Calculated properties

Compound, Symmetry, Case, Functional, Calculated Eg [eV], measured
ScPb2SbO6, P4/mmm, -, DFT-HSE06, 3.43, -
quartz-type gallium arsenate, -, "(11-20) plane strained biaxially by +3%, remaining dimensions unchanged", PBE0@PBE, 5.54, -
GaBNSb, "P-6m2, hexagonal", keeping the AlBNSb lattice, PBE+D3, 0.00, -
ordered PbS₀.₂Te₀.₈, "I4/mmm, tetragonal", (001) plane strained biaxially by +1%, DFT-HSE06, 0.79, -
W4PBr, P4mm, on the lattice of W4PI, r²SCAN+rVV10, 0.00, -
CaZn2N2, P-3m1, -, DFT-PBEsol, 0.76, "band gap = 1.9 eV (crystalline CaZn2N2, powder, 300 K, optical absorption)"
ReAl₆, "Cmcm, orthorhombic", +2.4% [100] uniaxial strain, DFT-PBEsol, 0.00, "unstrained ReAl6 (Cmcm): band gap = 0 eV (a metal, no gap)"
ordered AgIn₀.₅Ga₀.₅O₂, "P-6m2, hexagonal", -, HSE03, 1.38, -